- gray antimony (Sb): PET-OMAD-S (machine-learned potential) mean atomic volume 29.8 Å³ per atom [experimental value: volume 29.99 Å³/atom (78 K, diffraction)]
- monoclinic Cd2ZnS3 (C2), +2% isotropic strain within the (001) plane: Stillinger-Weber (force field) mean atomic volume 23.6 Å³ per atom
- trigonal InGaAl4P6 (P3m1): GFN1-xTB (tight binding) mean atomic volume 22.4 Å³ per atom
- monoclinic ordered GeSe0.8Te0.2 (C2/m), at a pressure of 1 GPa: r²SCAN mean atomic volume 22.7 Å³ per atom
- PtNiSi2 (Pmn21), -3% uniaxial strain along [010]: PET-OMAD-S (machine-learned potential) mean atomic volume 13.3 Å³ per atom
- trigonal NaCaLaCl6 (P312): PBEsol mean atomic volume 28.0 Å³ per atom
- tetragonal NaNbO3 (P4/mbm), -1% isotropic strain within the (100) plane: PBEsol mean atomic volume 11.7 Å³ per atom [experimental value: unstrained NaNbO3 (Pbcm): volume 11.88 Å³/atom (diffraction)]
- orthorhombic NiAuSn8 (C222), +3% isotropic strain within the (001) plane: r²SCAN mean atomic volume 24.9 Å³ per atom
- orthorhombic HfWSiC (Pmmm): PBE mean atomic volume 14.5 Å³ per atom
- monoclinic Ga3Al3As2Sb4 (Cm): PET-OMat-S (machine-learned potential) mean atomic volume 27.8 Å³ per atom
- orthorhombic Sn3C2 (Imm2): LDA mean atomic volume 17.9 Å³ per atom
- trigonal ordered Si0.25Ge0.75 (P3m1): PBEsol mean atomic volume 22.0 Å³ per atom
- tetragonal Ba2ZrSi2O8 (P4bm), +3% isotropic strain within the (001) plane: PBE mean atomic volume 16.3 Å³ per atom
- cubic Cs2GeI6 (Fm-3m), uniaxial strain ∥ [110]: -3.6%: SevenNet-0 (machine-learned potential) mean atomic volume 45.0 Å³ per atom
- hexagonal Fe3C2Ge (P6_3/mmc): LAK (remark: doubtful) mean atomic volume 10.3 Å³ per atom
- orthorhombic perovskite BaTiO3, -1.2% isotropic strain within the (100) plane: revPBE mean atomic volume 13.7 Å³ per atom [experimental value: unstrained BaTiO3 (Amm2): volume 12.85 Å³/atom (diffraction)]